DFT results

Experimentally, NbO (Pm-3m) has a resistivity of 21 μΩ cm (295 K). We ran r2SCAN meta-GGA on niobium(II) oxide (#221) and found that its electrical resistivity at 300 K is 19 μΩ cm.
We ran PET-MAD, harmonic (on a structure that the potential relaxed and DFT didn't) on ZrTiTe4 (P-3m1) and found that its lowest Γ-point optical phonon frequency from a machine-learned potential (negative if imaginary) is 20 1/cm, its highest Γ-point phonon frequency without LO-TO splitting (machine-learning potential) is 254 1/cm, its minimum phonon frequency over cell-doubling q-points with a machine-learned interatomic potential (negative values denote imaginary frequencies) is 13 1/cm, its imaginary soft-mode frequency from an ML potential (most negative value, 0 if none) is 0 1/cm, its highest phonon wavenumber calculated with a machine-learning force field is 254 1/cm and its average phonon frequency from a machine-learning interatomic potential is 114 1/cm.
When ScNbS4 (#3) is calculated with r2SCAN meta-GGA, the density is 3.29 g/cm³.
We ran r2SCAN meta-GGA on BaTiSi3O9 (P-6c2) and found that its static dielectric constant is 10.